Computed values

C2Hf2NTa(01-18) slab (space group #166); r2SCAN; surface formation energy: 2.10 J/m²
WRe3 (space group P42/mmc), (201) surface; r2SCAN; work function: 4.72 eV
Ga2Mn3 (space group #139); r2SCAN; ρ: 7.11 g/cm^3; ΔE vs. competing phases: 27 meV per atom; cohesive energy of the solid: 3.26 eV per atom; density of states at the Fermi level: 0.47 per eV per atom
O5Sr3Zr (space group #12); r2SCAN; ρ: 4.98 g/cm^3; ΔE vs. competing phases: 54 meV per atom; cohesive energy of the solid: 6.07 eV per atom
Ge2N2O (space group #36); r2SCAN; ρ: 4.55 g/cm^3; ΔE vs. competing phases: 4 meV per atom; cohesive energy of the solid: 4.69 eV per atom
B20 iron monogermanide, double counting: fixed, bands: pbesol, kelvin: 600; PBEsol+DMFT at 600 K with a fixed double counting, paramagnetic; band gap of the paramagnetic state from DMFT: 0.0 eV; largest long-lived local moment along one axis in paramagnetic DMFT: 0.65 μB; maximum DMFT instantaneous local moment √⟨m_z²⟩: 1.79 μB; vs experiment: FeGe (P213): band gap 0 eV (a metal, no gap)
BCoNi (space group #127); r2SCAN, at 300 K with vibrations; V(300 K) from r2SCAN with phonon contributions: 8.69 Å³/atom
CGa5 (space group #187); r2SCAN; ρ: 5.71 g/cm^3; ΔE vs. competing phases: 325 meV per atom; cohesive energy of the solid: 3.31 eV per atom; density of states at the Fermi level: 0.23 per eV per atom
CMo2Nb3 (space group #213); r2SCAN; enthalpy of formation: -0.09 eV per atom
FeN (space group P63mc), (11-20) surface; r2SCAN; surface formation energy: 1.70 J/m²
GeTiV2 (space group #131); r2SCAN; ρ: 6.32 g/cm^3; ΔE vs. competing phases: 102 meV per atom; cohesive energy of the solid: 4.85 eV per atom; density of states at the Fermi level: 0.80 per eV per atom
LiO6V4 (space group #206); r2SCAN; enthalpy of formation: -2.36 eV per atom
Mg2Se5W (space group #1); r2SCAN+rVV10; cell volume per atom: 22.7 Å³/atom
Cu3LuO4 (space group #223); r2SCAN+U (remark: the magnetic order is undecided); magnetic moment: 0.25 Bohr magnetons per atom
BaO6ScYZr (space group #146); r2SCAN; enthalpy of formation: -3.66 eV per atom
YSbSe4 (space group P21/m); r2SCAN+rVV10; computed VBM–CBM gap: 0.39 eV
As2S3Si3 (space group #2); r2SCAN+rVV10; enthalpy of formation: -0.42 eV per atom
lanthanum titanium trioxide (space group #167); r2SCAN+U; shear elastic modulus: 69 GPa; Young's modulus (Y): 182 GPa
Ge3In5 (space group #14); r2SCAN; ρ: 6.43 g/cm^3; cohesive energy of the solid: 2.93 eV per atom; density of states at the Fermi level: 0.32 per eV per atom
Ba2Cl4K2S (space group #6); r2SCAN; enthalpy of formation: -2.48 eV per atom
K2LiCr3H12 (space group Pmna); r2SCAN; cell volume per atom: 10.5 Å³/atom
HfMn7O12 (space group #205); r2SCAN+U; largest atom-resolved magnetic moment: 3.89 μB; saturation magnetization: 1.51 T; Fermi-level spin polarization magnitude: 100 %; energy by which FM order is favored over the best competing order: 4 meV per magnetic atom
NiO5Si2 (space group #2); r2SCAN+U; cell volume per atom: 10.3 Å³/atom
Ti2Nb8Te3Se13 (space group P3m1), double counting: fixed, kelvin: 600; PBEsol+DMFT at 600 K with a fixed double counting; spectral weight on magnetic ions normalised to the total at the poorer edge of the DMFT energy gap, assigned 0 if there is no gap or a broad band sets it: 0.00 %
MnFe6In3GaTiO18 (space group P312); r2SCAN+U; shear elastic modulus: 68 GPa; Young's modulus (Y): 181 GPa
AlAsO4Sn (space group #4); r2SCAN+rVV10; enthalpy of formation: -2.04 eV per atom
NbNi2O6Sc (space group #2); r2SCAN+U; largest atom-resolved magnetic moment: 1.67 μB; saturation magnetization: 0.00 T; energy by which FM order is favored over the best competing order: -85 meV per magnetic atom
AuCs5Sn4 (space group #82); r2SCAN; ρ: 4.49 g/cm^3; ΔE vs. competing phases: 37 meV per atom; cohesive energy of the solid: 2.34 eV per atom
xenon(II) bromide (space group #65); r2SCAN+rVV10; ρ: 3.65 g/cm^3; ΔE vs. competing phases: 81 meV per atom; cohesive energy of the solid: 0.96 eV per atom
Au5BO4 (space group P1); r2SCAN; ρ: 11.66 g/cm^3; ΔE vs. competing phases: 77 meV per atom; cohesive energy of the solid: 4.09 eV per atom; density of states at the Fermi level: 0.10 per eV per atom
Ni3O5V (space group #10); r2SCAN+U; largest atom-resolved magnetic moment: 1.70 μB; saturation magnetization: 0.07 T; energy by which FM order is favored over the best competing order: -57 meV per magnetic atom
O12RhScW3(01-12) slab (space group #148); r2SCAN; surface formation energy: 0.47 J/m²